Computed values

Formula	Space group	Case	Theory	Remark	Result	experiment
hexagonal ScNbB4	P6/mmm, no. 191	-	WC	-	incompressibility 248 GPa	-
Ba3HfTi2O9	Amm2	+2% uniaxial strain along [001]	GGA-PBEsol	-	conduction-band effective mass 0.85 mₑ	-
trigonal Mo3IrCuAl3	P3m1, no. 156	under biaxial strain of +2% in the (0001) plane	GGA-PBEsol	-	atomic volume 15.9 A^3/atom	-
orthorhombic Be2ZnBr6	C222, no. 21	-	r²SCAN	-	atomic volume 34.1 A^3/atom	-
trigonal MgCdCa2O4	P3m1, no. 156	-	GGA-PBE	-	theoretical smallest valence-to-conduction band gap at the same k-point 1.561 eV	-
rhombohedral TiTa	R-3m, no. 166	-	SCAN	-	density of states within about 0.2 eV of the Fermi energy 1.404 states/eV per atom; ⟨vF⟩ 4.374 10⁵ m/s	-
KNa2VO3	Pnma	-	PBE+U	-	enthalpy of formation -1.93 eV/atom	-
rhombohedral ZnBi2TiO6	R3, no. 146	-	r²SCAN	doubtful	harmonic mean of the directional hole effective masses 1.484 mₑ	-
NbAg7	Im-3m	-	GGA-PBEsol	-	density of states within about 0.2 eV of the Fermi energy 1.653 states/eV per atom	-
cubic CdTe2	Pa-3, no. 205	-	LDA	-	enthalpy of formation -0.15 eV/atom	-
columbite titanium dioxide	-	[010] axis strained uniaxially by +2%	Buckingham (force field)	-	atomic volume 10.1 A^3/atom	unstrained TiO2 (P42/mnm): volume = 10.40 Å³/atom (diffraction)
rock salt silver chloride	Fm-3m, no. 225	-	r²SCAN	-	atomic volume 21.4 A^3/atom	volume = 21.33 Å³/atom (diffraction)
trigonal CsAu3O2	P-3m1, no. 164	under biaxial strain of -1.5% in the (10-10) plane	TPSS	-	theoretical smallest valence-to-conduction band gap at the same k-point 2.058 eV	-
tetragonal LiVF4	I41/a, no. 88	ferromagnetically ordered	GGA-PBEsol	-	net magnetization 0.33 μB per atom	-
4H-zinc sulfide	-	-	GGA-PBEsol	-	atomic volume 19.3 A^3/atom	volume = 19.81 Å³/atom (4-layer polytype, diffraction)
cubic AuZnGa	F-43m, no. 216	-	GGA-PBEsol	-	density of states within about 0.2 eV of the Fermi energy 0.333 states/eV per atom; ⟨vF⟩ 12.11 10⁵ m/s; Hill shear modulus 10.48 GPa; Young's modulus (Voigt–Reuss–Hill average) 30.36 GPa; C11 104.5 GPa; C12 93.09 GPa	-